orthorhombic Ga3InSb2As2 (Amm2); HISS; calculated smallest direct gap: 0.561 eV; hole mass (harmonic mean over directions): 0.106 m_e
tetragonal B2NP (I-42d), at 6 GPa; AM05; calculated smallest direct gap: 2.210 eV
tetragonal AlB2P2As (I-4m2), +2% biaxial strain in the (001) plane; LDA; calculated smallest direct gap: 0.595 eV
orthorhombic SiO2 (Ibam), -3.6% uniaxial strain along [100]; r²SCAN+D4; calculated smallest direct gap: 6.704 eV [measured: unstrained SiO2 (P42/mnm): optical gap 8.75 eV (single crystal, 290 K, optical absorption threshold)]
monoclinic MgAsSe2Br (C2/m); mTASK; calculated smallest direct gap: 1.987 eV
TlSe-type InTlTe2, at 1.5 GPa; rSCAN; calculated smallest direct gap: 0.872 eV
tetragonal ZnPb4S5 (I4), on the lattice of Pb4CdS5; HSE06; calculated smallest direct gap: 1.871 eV
rhombohedral Zn2Cd3S4Se (R3m); DD-RSH-CAM+SOC; calculated smallest direct gap: 2.054 eV
monoclinic BiSb3STe5 (Pm); HISS; calculated smallest direct gap: 0.654 eV
rhombohedral InLuSe2 (R3m), -1% biaxial strain in the (0001) plane; HSE06; calculated smallest direct gap: 2.328 eV; energy relative to the unstrained cell: 1.407 meV/atom; mean in-plane stress, positive in tension: -0.820 GPa
YSc2AlN4 (R-3m), -1.6% biaxial strain in the (10-10) plane; HSE06; calculated smallest direct gap: 2.258 eV; energy relative to the unstrained cell: 8.269 meV/atom; mean in-plane stress, positive in tension: -7.522 GPa
chalcostibite CuSbS2 (Pnma), -0.5% uniaxial strain along [001]; HSE06; calculated smallest direct gap: 1.595 eV [measured: unstrained CuSbS2 (Pnma): smallest direct gap 1.6 eV (300 K, optical absorption)]
GaBNAs (P-6m2), -3% biaxial strain in the (0001) plane, other dimensions held; LC-ωPBE; calculated smallest direct gap: 4.215 eV
N3Cl (Cmc21), at 4 GPa; GW (G₀W₀@PBE); calculated smallest direct gap: 4.921 eV
monoclinic In2ScYN4 (P2/m), +1.2% biaxial strain in the (001) plane; optB86b-vdW; calculated smallest direct gap: 1.896 eV
trigonal HfNaKF6 (P312); MS1; calculated smallest direct gap: 7.942 eV